Calculated properties

We ran HSE06 on α-Al2O3 (r2SCAN-optimized structure) and found that its computed band-gap energy is 8.09 eV. Experiment gives Al2O3 (R-3c) a band gap of 8.8 eV. We ran revPBE on wurtzite MgTe and found that its computed band-gap energy is 2.40 eV. When it is measured, the band gap is 3.49 eV (β, wurtzite, direct). We ran QSGW on orthorhombic LaRhO3 (r2SCAN-optimized structure) and found that its computed band-gap energy is 2.54 eV. Experimentally, it has a band gap of 1.6 eV (perovskite, approximate value). When portlandite (Ca(OH)2) is calculated with revPBE, the computed band-gap energy is 3.97 eV. We ran revTPSS on Bi3O4Cl (C2/c, No. 15) and found that its computed band-gap energy is 2.36 eV. When Bi3O4Cl (C2/c) is measured, the band gap is 3.16 eV (powder, optical absorption edge). We ran MS2 on Sr(NO3)2 (Pa-3) and found that its computed band-gap energy is 4.31 eV. When Rb3Nb2AsSe11 (Cc) (on the r2SCAN+rVV10 structure) is calculated with G0W0 from r2SCAN, plus r2SCAN's shift by spin-orbit coupling, the computed band-gap energy is 2.29 eV. We ran r2SCANh on chalcopyrite LiGaTe2 and found that its computed band-gap energy is 2.60 eV. In experiments on LiGaTe2 (I-42d), the band gap is 2.31 eV (chalcopyrite). We ran MS2 on AlVTe2O8 (P21/c, No. 14) and found that its computed band-gap energy is 2.94 eV. In experiments on it, the band gap is 2.9 eV (UV-vis diffuse reflectance). When trirutile NiTa2O6 (structure optimized with r2SCAN+U) is calculated with G0W0 from r2SCAN, the computed band-gap energy is 3.96 eV. When SrZrO3 (Pnma, No. 62) (r2SCAN-optimized structure) is calculated with r2SCAN with spin-orbit coupling, the computed band-gap energy is 4.28 eV. When orthorhombic SrPbO3 (Pnma, No. 62) (r2SCAN-optimized structure) is calculated with B3LYP, the computed band-gap energy is 1.73 eV. As measured, it has a band gap of 1.76 eV (optical). When Cu2CdSiS4 (Pmn21) (on the r2SCAN structure) is calculated with PBEsol with ACBN0's U's, the computed band-gap energy is 1.89 eV. Measurements on Cu2CdSiS4 (Pmn21) find a band gap of 2.45 eV (orthorhombic). We ran r2SCAN0 on Zn3P2S8 (P-4n2) (on the r2SCAN structure) and found that its computed band-gap energy is 4.38 eV. In the lab, it shows a band gap of 3.12 eV (optical). When RbBiGeS4 (P21/c) (on the r2SCAN+rVV10 structure) is calculated with HISS, the computed band-gap energy is 2.86 eV. In experiments on RbBiGeS4 (monoclinic), the band gap is 2.23 eV. When TlAgSe2 (P-31m, No. 162) is calculated with revPBE+D3 (remark: D3 may have made this false), the computed band-gap energy is 0.00 eV. In experiments on TlAgSe2 (phase not stated), the band gap is 0.72 eV.